First-principles data

compound & space group & system & theory & remark & calculated lowest direct band-gap energy E$_{dir}$ [eV] & measured \\
\hline
As5P3O12 & P1 & - & LDA & - & 2.981 & - \\
ordered Al$_{0.5}$Ga$_{0.5}$N & P3m1, No. 156 & - & HSE06@PBE & - & 4.219 & - \\
ordered Sn$_{1.5}$Ge$_{1.5}$N$_4$ & Pm, No. 6 & +3% biaxial strain in (001), no Poisson relaxation & PBEsol & - & 0.484 & - \\
TiSiO4 & Cmmm & +4.5% uniaxial strain along [001], other dimensions held & HSE06 & - & 2.659 & - \\
ordered Mg$_{0.5}$Zn$_{0.5}$O & R3m, No. 160 & (0001)-plane biaxial strain: -2.4% & PBE & - & 1.753 & Mg0.5Zn0.5O (alloy, P63mc): band gap = 4.5 eV (film) \\
HfSnO$_4$ & P2$_1$/m, No. 11 & (010)-plane biaxial strain: -1% & vdW-DF-cx & - & 2.768 & - \\
CdPb$_2$Te$_3$ & P$\bar{3}$m1, No. 164 & - & PBEsol & doubtful: the gap is so narrow that the bands may be crossed or inverted & 0.747 & - \\
marcasite FeS2 & Pnnm & -1% biaxial strain in the (001) plane & r²SCAN & - & 1.673 & - \\
WMoTe4 & - & sheet & HSE06 & - & 1.623 & - \\
Li2TaVO6 & R-3 & on the lattice of Li2TaAsO6 & r²SCANh & - & 2.504 & - \\
ordered GeS$_{0.5}$Se$_{0.5}$ & Amm2, No. 38 & - & HSE06@PBE & - & 1.329 & GeS0.5Se0.5 (alloy, Pnma): smallest direct gap = 1.38 eV (polarised absorption and photoreflectance) \\
β-HGaO$_2$ & - & - & PBE & - & 3.008 & HGaO2 (Pnma): band gap = 4.9 eV (nanostructure, UV-vis absorption) \\
AgGaSeS & I2$_1$2$_1$2$_1$, No. 24 & (001)-plane biaxial strain: -3% & GLLB-SC & - & 1.772 & AgGaSeS (alloy, I-42d): band gap = 2.33 eV (nanostructure, UV-vis absorption edge extrapolation) \\
In2PAs & P3m1 & - & HSE06 & - & 0.627 & - \\
Pb$_2$HfGeN$_4$ & Cm, No. 8 & +3% strain applied along the [100] axis & HSE06@PBE & - & 3.106 & - \\
SnGe$_5$S$_3$Se$_3$ & - & atomically thin sheet & PBE & - & 1.147 & - \\
CsNiCl3-type cesium cadmium bromide & - & - & r²SCAN & - & 3.593 & optical gap = 4.1 eV (experimental value quoted from earlier work) \\
LuInGa2O6 & P-3m1 & - & PBE0 & doubtful & 2.284 & - \\
ordered Ge$_{0.625}$Si$_{0.375}$ & Cm, No. 8 & - & vdW-DF-cx & - & 0.649 & - \\
wurtzite aluminum arsenide & - & (0001)-plane biaxial strain: +3% & r²SCAN & - & 1.628 & unstrained AlAs (zincblende, F-43m): smallest direct gap = 2.95 eV (300 K) \\
Pb2ZrTiO6 & I4mm & +1.5% biaxial strain in the (001) plane & PBEsol0 & - & 4.174 & - \\
Tl3AsSe3 & R3m & +2% biaxial strain in the (10-10) plane & WC & - & 0.442 & unstrained Tl3AsSe3 (R3m): band gap = 1.3 eV \\
KO$_3$Br & R3m, No. 160 & (0001)-plane biaxial strain: -3% & GW (G0W0@PBE) & - & 6.540 & - \\
ordered W$_{0.5}$Mo$_{0.5}$STe & - & atomically thin sheet & PBEsol & - & 1.527 & - \\
ordered Al$_{0.25}$In$_{0.5}$Ga$_{0.25}$N & Cm, No. 8 & strained +2.25% in shear between [010] and [100] & TPSS & - & 0.622 & - \\
Cs$_2$Te$_3$ & Cmc2$_1$, No. 36 & - & PBE+D3(BJ) & - & 0.693 & - \\
lead titanate & Amm2, No. 38 & (001)-plane biaxial strain: -0.75% & PBE & - & 2.643 & - \\
C$_3$Si & P3m1, No. 156 & strained +2.4% in shear between [0001] and [1$\bar{1}$00] & GW (G0W0@PBE) & - & 4.527 & - \\
ordered HgCl$_{0.5}$I$_{0.5}$ & I4mm, No. 107 & +1% strain applied along the [110] axis & PBEsol+D3 & - & 2.527 & - \\
ordered Mg$_{0.5}$Zn$_{0.5}$GeO$_3$ & R3, No. 146 & +4.5% biaxial strain in (0001), no Poisson relaxation & HSE06@PBE & - & 3.805 & - \\
ScCu$_2$GaO$_4$ & P$\bar{3}$m1, No. 164 & (0001)-plane biaxial strain: +3% & HSE06 & - & 3.041 & - \\
ordered CuCl$_{0.6}$Br$_{0.4}$ & Immm, No. 71 & - & PBEsol & - & 0.359 & - \\